First-principles data

When vacancy-ordered double perovskite caesium hafnium chloride is calculated with HSE03, the computed minimum direct band gap is 5.360 eV. As measured, it has an optical gap of 5.6 eV (powder, photoluminescence excitation maximum of the intrinsic 375 nm emission).
When InGa₂AlO₆ (Cm) is calculated with MACE-MPA-0 (machine-learned potential), the bulk elastic modulus is 142 GPa.
We ran MACE-MPA-0 (machine-learned potential) on a freestanding sheet of GaTe (gallium monotelluride) (biaxial in-plane strain ε = -1.2%) and found that its strain energy E_s is 2.368 meV/atom and its mean in-plane 2D stress (positive = tensile) is -0.873 N/m.
We ran LDA on Cu₃Sn (P6̄m2) and found that its ρ_calc is 8.872 g/cm³, its mean nearest-neighbour (NN) spacing is 2.510 Å, its lattice parameter along the a axis is 2.926 Å, its c-axis lattice parameter is 7.806 Å and its average distance from the Cu site to its 12 nearest neighbors is 2.731 Å. Measurements on Cu3Sn (phase not stated) find a density of 8.9 g/cm³ (298 K).
When KLaTi₂O₆ (P4/mmm) is calculated with r²SCAN, the electron effective mass m* is 0.61 m₀.
When Au₂Sn (P6₃/mmc) is calculated with GGA-PBE, the formation energy from the elements is -0.03 eV/atom.
When LuNi4P2 (P42/mnm) (+1.5% biaxial strain in the (100) plane) is calculated with r²SCAN, the mean atomic volume is 12.6 Å3/atom.
When V2SiGe3 (Amm2) is calculated with GGA-PBE, the ρ_calc is 6.688 g/cm³, the mean nearest-neighbour (NN) spacing is 2.634 Å, the lattice parameter along the a axis is 4.598 Å, the b-axis lattice constant is 4.601 Å, the c-axis lattice parameter is 8.167 Å and the average distance from the V site to its 10 nearest neighbors is 2.674 Å.
We ran PET-MAD-S 1.6+D3(BJ) (machine-learned potential) on InGaAs₂ (Amm2) and found that its θ_D from the mean sound velocity is 274.8 K.
We ran LDA on wolframite-type manganese tungsten oxide (magnetic ordering: ferromagnetic) and found that its magnetic moment is 0.83 μB per atom.
When CuI (P4/nmm) (-1% uniaxial strain along [110]) is calculated with PET-OMAD-S+D3(BJ) (machine-learned potential), the lowest zone-center optical phonon frequency (negative if imaginary) is 29.23 1/cm.
When Hf₄Al₂CN (P3̄m1) ((0001) biaxial strain, ε = +0.5%) is calculated with PET-MAD-S 1.6 (machine-learned potential), the mean atomic volume is 16.1 Å3/atom.